Experimentally, AlF3 (R-3c) has a bulk modulus of 53.06 GPa (powder, 295 K, diamond-anvil X-ray diffraction). When AlF3 (Cmcm) is calculated with DFT (r2SCAN), the incompressibility is 50 GPa.

We ran r²SCAN+rVV10 on the (11-20) facet of rhombohedral LiGe3AsTe5 (#160) (remark: a learned potential puts a cut that couldn't be used 0.07 J/m² lower) and found that its semi-local DFT electron affinity (EA) is 4.18 eV and its E_vac − E_VBM (semilocal DFT) is 4.57 eV.

We ran DFT (r2SCAN) on hexagonal AlPt2Ba (#194) and found that its mean atomic volume is 24 Å³/atom.

When MgHf3N4 (Pm-3m) is calculated with DFT (r2SCAN), the density is 11.36 g/cc, the decomposition energy (negative if stable) is -15 meV/atom, the cohesive energy (E_coh) is 6.87 eV per atom and the density of states at the Fermi level is 0.14 per eV per atom.

When the (111) facet of cubic Al2PdLi (#225) is calculated with DFT (r2SCAN), the vacuum work function is 3.4 eV.

When trigonal La4Te2I3 (#164) is calculated with optB86b-vdW, the formation enthalpy is -1.4 eV per atom.

When monoclinic Zr5MgN6 (#12) is calculated with DFT (r2SCAN) (remark: 100% if the elements aren't told apart), the Wulff area fraction of the main facet family is 66 %.

In the lab, Zn2Mg (P63/mmc) shows a volume of 16.23 Å³/atom (diffraction). When eta-Zn2Mg is calculated with r²SCAN+rVV10, the mean atomic volume is 16 Å³/atom.

When Cu2CdGeTe3S (Cm) is calculated with DFT (r2SCAN), the net spin moment is 0.0 Bohr magnetons per atom.

We ran DFT (r2SCAN) on orthorhombic MoYN2 (#62) and found that its formation enthalpy is -1.3 eV per atom.

We ran r²SCAN+U, quasi-harmonic to first order on HfVO4 (P2/c) and found that its average linear thermal expansion coefficient at 300 K (r2SCAN+U) is 6.5 10⁻⁶/K, its mean α_L (r²SCAN+U, 300–1000 K) is 7.8 10⁻⁶/K, its Grüneisen γ (r²SCAN+U, 300 K) is 1.55 and its isochoric thermal pressure coefficient γ_V at 300 K from r2SCAN with a Hubbard U correction is 4.58 MPa/K.

When rhombohedral Zn3RuEr2 (#166) is calculated with DFT (r2SCAN) (remark: 4f moments left out), the net spin moment is 0.0 Bohr magnetons per atom.